Computed values

wurtzite indium phosphide, (0001) in-plane biaxial strain of -2% / HSE03 / computed Eg 1.4 eV [experiment: InP (P63mc): band gap = 1.42 eV (nanostructure, 300 K, photoluminescence)]
MnFePtNi₉ (space group Amm2), +4.5% axial strain in the [100] direction / DFT (PBEsol) / cell parameter a 3.684 Å / b lattice parameter 4.935 Å / c lattice constant 14.80 Å / theoretical density 10.30 g/cm^3 / mean distance to the closest neighbouring atom 2.425 Å / shortest Ni nearest-neighbour distance 2.394 Å
CaSnO₃ (calcium stannate) (space group R3̄) / DFT (PBEsol) (remark: doubtful) / hole effective mass (harmonic mean over directions) 2.109 mₑ
Sr₂AsF (space group P4/mmm), (001) in-plane biaxial strain of -2% / DFT (PBEsol) / computed Eg 0.0 eV
Ti₅CN₄ (space group I4/m), (001) in-plane biaxial strain of +0.8% / CHGNet 0.3.0 (machine-learned potential) / strain-induced change in total energy 1.512 meV atom⁻¹ / half-trace of the in-plane stress tensor (compression negative) 3.088 GPa
Cr₃GaN (space group Pm3̄m), at the lattice parameters of Co₃GaN / PET-OMat-S (machine-learned potential) / lowest optical phonon frequency at Γ (imaginary shown as negative) 126.2 1/cm
W₃MoSe₈ (space group Pmm2), +1.6% axial strain in the [100] direction / rev-vdW-DF2 / computed Eg 0.9 eV
Mo3S5Te, sheet, +2% biaxial strain in its plane / GFN1-xTB (tight binding) / electron effective mass 0.57 mₑ
CoAl (cobalt aluminide) (space group P2₁3) / SCAN / average DOS within approximately ±0.2 eV of the Fermi level 0.765 states/eV per atom / near-EF spin polarization -18.47 % / largest atomic spin magnetic moment 0.576 μB
PdNiSi₄ (space group R3̄m) / PET-OMat-S (machine-learned potential) (remark: doubtful: it relaxed to a cell whose proportions differ from the given one's by over 8%) / lowest optical phonon frequency at Γ (imaginary shown as negative) 60.22 1/cm
Cr₄TiVC₄ (space group C2/m), at the lattice parameters of Cr₄HfVC₄ / DFT-LDA / average DOS within approximately ±0.2 eV of the Fermi level 1.056 states/eV per atom / largest atomic spin magnetic moment 0.002 μB
Zr₂Pt₃Se₁₀ (space group P3̄m1) / vdW-DF-C09 (remark: doubtful: it includes the strain energy of another functional's geometry) / formation enthalpy -0.7 eV/atom
SnI2, sheet, on the lattice of PbI2 / DFT (PBEsol) / conduction band minimum below the vacuum level 4.0 eV
GaAlSb₂ (space group Cm), +3.6% strain along [100], no Poisson relaxation / DFT (PBE) / hole effective mass (harmonic mean over directions) 0.083 mₑ
zinc-blende gallium nitride (space group F4̄3m), +3% strain along [111], no Poisson relaxation / Tersoff (force field) / strain-induced change in total energy 11.72 meV atom⁻¹ / axial stress under uniaxial loading (tensile positive) 10.80 GPa
HfTiO₄ (hafnium titanate) (space group P2₁) / r2SCAN meta-GGA / cell parameter a 4.957 Å / b lattice parameter 5.032 Å / c lattice constant 5.134 Å / theoretical density 7.635 g/cm^3 / mean distance to the closest neighbouring atom 1.989 Å / interaxial angle β in the conventional cell 99.43 ° [experiment: HfTiO4 (Pbcn): density = 7.21 g/cm³]
Ga₂AlN₃ (space group P3m1), (0001) in-plane biaxial strain of +4.5% / DFT (PBEsol) / V/N 12 A^3/atom
Nb₂RuIrO₈ (space group Cmmm), +1.5% axial strain in the [010] direction / DFT (PBE) / average DOS within approximately ±0.4 eV of the Fermi level 0.483 states/eV per atom / near-EF spin polarization -26.89 % / largest atomic spin magnetic moment 0.685 μB / strain-induced change in total energy 2.714 meV atom⁻¹ / axial stress under uniaxial loading (tensile positive) 5.294 GPa
Al₅PAs₄ (space group R3m) / DFT (PBEsol) / formation enthalpy -0.5 eV/atom
ZrTiO₄ (zirconium titanate) (space group P4̄m2) / revTPSS / V/N 11 A^3/atom
BiSbSe2Te, sheet / DFT (PBE) (remark: doubtful) / conduction band minimum below the vacuum level 4.8 eV
NiZnSn₂ (space group P3̄m1), (112̄0) in-plane biaxial strain of -1.5% / MS2 / average DOS within approximately ±0.2 eV of the Fermi level 0.362 states/eV per atom / Fermi velocity averaged over the Fermi surface 9.317 10⁵ m/s
V4Cr2O9F3 (space group Amm2) / r2SCAN meta-GGA / magnetic moment per atom 0.6 μB per atom
rock-salt SrTe (space group Fm-3m), +2% uniaxial strain along [111], other dimensions held / DFT (PBE) / strain-induced change in total energy 2.306 meV atom⁻¹ / axial stress under uniaxial loading (tensile positive) 1.022 GPa